Calculated properties

crystal & space group & system & method & remark & result & lab value \\
\hline
(110)-oriented AgBSe2 surface & I-42d, no. 122 & t_film = 4.0 Å & r2SCAN+D3(BJ)-ATM & - & conduction band minimum below the vacuum level 3.59 eV & - \\
Cu2HgSiS4 & Pmn2_1, no. 31 & As substitutional on Si (AsSi), substitution level 1/4 & r2SCAN meta-GGA & - & a-axis length 7.636 Å; b lattice parameter 6.526 Å; lattice parameter c 6.291 Å; ⟨d⟩ from the doped site to its 4 NNs 2.380 Å; ΔV/V (per-atom volumes) 1.976 % & - \\
RhNiSi4 & R-3m & (11-20) surface, 5.8 Å film & r2SCAN meta-GGA & - & mean NN distance 2.319 Å; slab thickness d between the centres of the outermost atoms 3.842 Å; shortest interatomic distance 2.283 Å & - \\
(100)-oriented GdCuGa3 surface & I4mm, no. 107 & t_film = 6.1 Å & DFT (PBEsol) & - & work function φ 4.13 eV & - \\
K2AlGaSe4 & C2 & - & PET-OMat-S+D3(BJ) (machine-learned potential) & - & modulus of rigidity (Hill average) 11.09 GPa; modulus of elasticity (Hill average) 27.83 GPa; highest Γ-point phonon frequency of the simulation cell 379.9 cm^-1; ΔE_mix vs. C2/c KGaSe2 and C2/c KAlSe2 1.938 meV per atom; Poisson's ratio from the Hill-averaged bulk and shear moduli 0.255; longitudinal sound velocity v_l (polycrystalline) 3.082 km s⁻¹ & - \\
Na2CdGeO4 & I-4 & (100) surface, 12.8 Å film & DFT-LDA & - & calculated minimum direct energy gap 1.540 eV & - \\
ordered Cs0.75Rb0.25BrF & Amm2, no. 38 & - & r2SCAN meta-GGA & - & electron effective mass 1.58 m₀ & - \\
LiNbO3-type magnesium titanate & R3c, no. 161 & - & HSE06 hybrid DFT & - & volume per atom 10.1 Å³ per atom & MgTiO3 (R-3): volume = 10.26 Å³/atom (diffraction) \\
GeTiTe3 & - & neutral Te-site vacancy (VTe) in a sheet, 30 atoms/cell & HSE06 hybrid DFT & - & density of states within about 0.4 eV of the Fermi energy 0.011 states/eV per atom; cell spin magnetic moment 6 μB; maximum local spin moment 0.998 μB & - \\
ordered MgTe0.25S0.75 & Cm, no. 8 & - & HSE06 hybrid DFT & - & volume per atom 25.1 Å³ per atom & - \\
Ti4CoZn3 & P4/mmm, no. 123 & neutral Co-on-Zn antisite defect (CoZn) (next to 8 Ti and 6 Zn), 32-site supercell, all Δμ = 0 relative to the elemental phases & DFT (PBEsol) & doubtful & ΔE_f -0.14 eV & - \\
ordered W1.5Mo0.5CuAl5 & P4/mmm, no. 123 & Pb substitutional on Al (PbAl) (next to 6 Al, 2 Cu, 1 Mo and 3 W), substitution level 1/20 & r2SCAN+SOC & - & density of states within about 0.4 eV of the Fermi energy 0.193 states/eV per atom & - \\